DFT results

Within DFT (PBEsol), the (100) tetragonal Al₃AuLa surface (space group I4mm) (8.8 Å thick layer) is found to have a calculated E_gap of 0.00 eV. In experiments on bulk Al3AuLa (I4mm), the band gap is 0 eV (a metal, no gap).
Within PBE+D4, BiCuSeO (space group P4/nmm) is found to have a calculated E_gap of 0.41 eV. When BiCuSeO (P4/nmm) is measured, the band gap is 0.82 eV (powder, infrared diffuse reflectance).
A sheet of Hf2ZrTiS8 (space group C2/m) (2 layers) was studied in DFT-LDA, where its calculated E_gap equals 0.42 eV.
Within hybrid DFT (HSE06), a 2D form of monoclinic MoSeTe (space group Cm) (3-layer stack) is found to have a calculated E_gap of 0.86 eV.
Within AM05, rhombohedral TaAg₂SbO₆ (space group R3̄) is found to have a calculated E_gap of 1.35 eV.
Within DFT (r2SCAN), the (100) orthorhombic ordered In₀.₅Ga₀.₅Sb surface (space group Pmn2₁) (6.7 Å thick layer) is found to have a calculated E_gap of 0.47 eV. As measured, bulk In0.5Ga0.5Sb (alloy, F-43m) has a band gap of 0.43 eV.
the (100) orthorhombic ordered Sn₀.₅Ge₀.₅ surface (space group Fmmm) (11.0 Å thick layer) was studied in MS2, where its calculated E_gap equals 0.00 eV.
the (110) tetragonal SrN₂ surface (space group I4/mmm) (13.6 Å thick layer) was studied in DFT-LDA, where its calculated E_gap equals 0.00 eV.
Within HSE03, monoclinic Li₁₂Cl₉IBr₂ (space group C2/m) is found to have a calculated E_gap of 5.39 eV.
the (100) orthorhombic ordered NbAs₀.₅P₀.₅ surface (space group Pmm2) (15.2 Å thick layer) was studied in DFT (PBE), where its calculated E_gap equals 0.00 eV.
Within hybrid DFT (HSE06), rhombohedral GaScO₃ (space group R32) is found to have a calculated E_gap of 5.73 eV.
monoclinic Bi₂Ag₂KCs₃ (space group Pm) was studied in DFT (r2SCAN), where its calculated E_gap equals 1.07 eV.
Within DFT (PBEsol), the (110) CsCl-type KCl surface (8.1 Å thick layer) is found to have a calculated E_gap of 4.13 eV. When bulk KCl (Fm-3m) is measured, the band gap is 8.7 eV.
Within HSE03, monoclinic ordered Sn₀.₅Ge₀.₅S (space group Cm) is found to have a calculated E_gap of 0.36 eV.
The (001) face of monteponite (CdO) (4.7 Å thick layer) was studied in AM05 (remark: doubtful: so small a gap may close between the k-points), where its calculated E_gap equals 0.04 eV. Measurements on bulk CdO (Fm-3m) find an optical gap of 2.3 eV (direct).
monoclinic MoW₃S₅TeSe₂ (space group Pm) was studied in HSEsol, where its calculated E_gap equals 1.35 eV.
orthorhombic PbBaO₃ (space group Imma) was studied in DFT (r2SCAN), where its calculated E_gap equals 0.30 eV.
Within PBE0@PBE, the (001) monoclinic NbYO₄ surface (space group P2₁) (15.8 Å thick layer) is found to have a calculated E_gap of 4.51 eV. In experiments on bulk NbYO4 (C2/c), the optical gap is 4.1 eV (absorbance spectrum).
The (0001) surface of AlP (space group R-3m) (13.2 Å film) was studied in hybrid DFT (HSE06), where its calculated E_gap equals 0.00 eV. Experimentally, bulk AlP (zincblende, F-43m) has a band gap of 2.41 eV (300 K, indirect).
orthorhombic Ga₃PSb₂ (space group Imm2) was studied in GLLB-SC, where its calculated E_gap equals 0.47 eV.
trigonal AlGaAsSb (space group P3m1) was studied in hybrid DFT (HSE06), where its calculated E_gap equals 0.00 eV.
The (11-20) surface of MgZnSSe (space group P3m1) (4.1 Å film) was studied in HSE06@PBE, where its calculated E_gap equals 4.04 eV.
SnO2 (space group P3221) was studied in DFT (PBEsol), where its calculated E_gap equals 1.70 eV. In the lab, SnO2 (tetragonal, P42/mnm) shows a band gap of 3.54 eV (300 K).
Within DFT-LDA, the (112̄0) rhombohedral AlGaO₃ surface (space group R3̄) (7.3 Å thick layer) is found to have a calculated E_gap of 2.29 eV. Experiment gives AlGaO3 (alloy, R-3c) a band gap of 6.45 eV (film, XPS energy-loss onset).
monoclinic ZnMg₃Cd₄Se₃Te₅ (space group Pm) was studied in DFT (PBEsol), where its calculated E_gap equals 0.88 eV.
Within hybrid DFT (HSE06), alpha-NaS (space group P6̄2m) is found to have a calculated E_gap of 1.94 eV.
Within optB88-vdW, a 2D form of monoclinic SnZrS₂Se₂ (space group Pm) (2-layer stack) is found to have a calculated E_gap of 0.00 eV.
Within DFT (PBE), cubic Hf₄Zn₃SnO₁₂ (space group Im3̄) is found to have a calculated E_gap of 3.61 eV.
Within HSE06@PBE, rhombohedral BiSbSeTe₂ (space group R3m) (remark: doubtful: the gap is so narrow that the bands may be crossed or inverted) is found to have a calculated E_gap of 0.03 eV.
Within HSEsol, the (11-20) surface of SrGeTeS6 (space group P312) (12.7 Å film) (remark: doubtful: the cells may differ in a second way, such as a distortion that only some of them made, so their differences needn't come from the stated change) is found to have a calculated E_gap of 2.43 eV.
Within hybrid DFT (HSE06), monoclinic Pb₂SiGeO₈ (space group Pm) is found to have a calculated E_gap of 1.58 eV.
Within HSE03, the (101̄0) rhombohedral ordered Al₀.₅Ga₀.₅N surface (space group R3̄m) (5.1 Å thick layer) is found to have a calculated E_gap of 0.25 eV.